Calculated properties

With vdW-DF-cx, we obtain for Ta₅W₃ (space group R32, #155) a computed bandgap energy of 0.0 eV.
With HSEsol, we obtain for the (11-20) surface of Ca2Cu2AsSb (space group P-6m2) (8.6 Å film) a computed bandgap energy of 1.2 eV.
Measurements on MgTe (F-43m) find a band gap of 3.5 eV (quoted in the Experimental column of Table 1). Calculations on MgTe (space group Fm3̄m, #225) with HSE06 hybrid DFT yield a computed bandgap energy of 1.1 eV.
Calculations on KTcO₃ (space group P2₁/m, #11) with HISS yield a computed bandgap energy of 3.5 eV.
Calculations on PdHg (001) (space group P2₁3, #198) (t_film = 5.2 Å) with HSE06 hybrid DFT yield a computed bandgap energy of 0.0 eV.
As measured, bulk SrTe (Fm-3m) has a smallest direct gap of 3.6 eV (optical spectroscopy). Calculations on SrTe (101̄0) (space group P6₃/mmc, #194) (t_film = 4.0 Å) with HSE06 hybrid DFT yield a computed bandgap energy of 2.5 eV.
With DFT (PBEsol), we obtain for CsGaC₂O₆ (space group P1̄, #2) (remark: doubtful: it relaxed to a cell whose proportions differ from the given one's by over 8%) a computed bandgap energy of 3.8 eV.
With HSEsol, we obtain for the (100) surface of BeCd3S4 (space group I-42m) (11.2 Å film) a computed bandgap energy of 1.7 eV.
Calculations on Ag₂In (101) (space group I4₁/amd, #141) (t_film = 8.2 Å) with vdW-DF2 yield a computed bandgap energy of 0.0 eV.
Calculations on a (100) film of CaPtAl (about 7 Å thick, with Sn for the outermost Al) with HISS+SOC yield a computed bandgap energy of 0.0 eV.
Calculations on ScPt₅As (space group P4/mmm, #123) with vdW-DF3-opt1 yield a computed bandgap energy of 0.0 eV.
With OFR2, we obtain for LaPd4In2 (space group I4/mmm) a computed bandgap energy of 0.0 eV.
Calculations on Pt8Sn (space group I4/mmm) with HSE12s yield a computed bandgap energy of 0.0 eV.
Calculations on the (100) surface of RbMoPO5Cl (space group P4/nmm) (9.7 Å film) with HSE06 hybrid DFT yield a computed bandgap energy of 2.6 eV.
Calculations on TiFe₂Al₅ (space group I4/mmm, #139) with HSE12s yield a computed bandgap energy of 0.0 eV.
Calculations on Zr₂Sn (space group I4/mcm, #140) with HISS yield a computed bandgap energy of 0.0 eV.
With WC, we obtain for TiNbGe (101̄0) (space group P6̄2m, #189) (t_film = 17.8 Å) a computed bandgap energy of 0.0 eV.
Calculations on ZnHg3S2TeSe (space group Imm2) with DFT (PBEsol) yield a computed bandgap energy of 0.0 eV.
Calculations on a thin film exposing the (010) face of ScHf₅C₆ (approx. thickness: 10 Å, orientation: {110} (parent cubic basis)) with HSE06 hybrid DFT yield a computed bandgap energy of 0.0 eV.
With HSE06 hybrid DFT, we obtain for BaMgPdAl (112̄0) (space group R3m, #160) (t_film = 6.7 Å) a computed bandgap energy of 0.0 eV.
With DFT (PBEsol), we obtain for Rh3Al (space group Pmmn) a computed bandgap energy of 0.0 eV.
With RS-DDH, we obtain for CsBrF (space group I4/mmm) a computed bandgap energy of 5.7 eV.
Calculations on Mg4S3Te (space group P-4m2) with r2SCAN50 yield a computed bandgap energy of 4.7 eV.
With PBEsol+DMFT, we obtain for the (110) surface of Sc2RuIr (space group Fm-3m) (4.5 Å film) a computed bandgap energy of 0.0 eV.